Bulk modulus: calculated and measured

### CuMoO4-III
| source | value | notes |
|---|---|---|
| r2SCAN+U | 110 GPa | calculated |
| r2SCAN+U+rVV10 | 124 GPa | calculated |
| r²SCAN | 105 GPa | calculated |
| lab | 62 GPa | γ, second-order Birch-Murnaghan fit, B' fixed at 4, high-pressure powder XRD |

### spinel Ni2GeO4
| source | value | notes |
|---|---|---|
| r²SCAN | 210 GPa | calculated |
| GGA-PBEsol | 206.5 GPa | calculated |
| r2SCAN+U+rVV10 | 213 GPa | calculated |
| lab | 203 GPa | - |

### B2 KCl
| source | value | notes |
|---|---|---|
| LDA | 29.26 GPa | calculated |
| GGA-PBEsol | 22.09 GPa | calculated |
| GGA-PBE | 19.72 GPa | calculated |
| lab | 28.7 GPa | B2, high-pressure phase, extrapolated to zero pressure, static compression |
| lab | 22.2 GPa | CsCl structure, high-pressure phase, equation-of-state fit extrapolated to zero pressure, high-pressure X-ray diffraction |

### LaVO4 (P21/c)
| source | value | notes |
|---|---|---|
| r2SCAN+U | 105 GPa | calculated |
| r²SCAN | 105 GPa | calculated |
| lab | 106 GPa | equation of state |
| lab | 99 GPa | equation of state |